First-principles data

Compound, Space group, System, observed, Method, Remark, Work function Φ [eV]
NbW2CrP2, No. 99, "(110) slab, 6.8 Å film", -, PBE, doubtful, 4.6
ZnZr2, No. 139, "(101) slab, 6.3 Å film", -, PBE, -, 3.5
Co2GaAs, -, "film with its surfaces parallel to the (001) planes, about 9 Å thick (on the ordered crystal's own axes)", -, PBEsol, doubtful, 4.6
Zr3WRu2Si3, No. 38, "(010) slab, 17.8 Å film", -, PBE, -, 3.9
Ti2NbN3, No. 12, "(100) slab, 19.4 Å film", -, PBEsol, -, 3.2
nickel monoaluminide, No. 166, "(10-10) slab, 5.5 Å film", "NiAl (Pm-3m): work function = 4.8 eV (single crystal, (110) face)", PBE, -, 4.4
CoPd, No. 187, "(11-20) slab, 9.3 Å film", -, PBE, -, 4.3
ordered PtGe0.5Si0.5, No. 51, "(100) slab, 5.0 Å film", -, WC, -, 4.9
theta-Al2Cu, I4/mcm, "(101) surface, 7.5 Å film", -, LDA, -, 4.6
Nb5Te4, No. 87, "(001) slab, 3.6 Å film", -, r2SCAN, -, 4.1
W2MoSi6, No. 21, "(001) slab, 6.6 Å film", -, r²SCAN+rVV10, -, 4.3
CoFe, No. 65, "(010) slab, 4.0 Å film", -, PBE, -, 3.6
ordered TaAs0.5P0.5, No. 44, "(100) slab, 8.4 Å film", -, PBEsol, -, 4.8
Pb4SnSe5, I4/mmm, "(100) surface, 6.4 Å film", -, LDA, -, 4.3
LaFeSi, P4/nmm, "(100) surface, 8.1 Å film", LaFeSi (P4/nmm): work function = 3.2 eV (powder), PBEsol, doubtful, 3.3
LiPt, -, "(11-20) film, about 8 Å thick", -, PBEsol, -, 3.9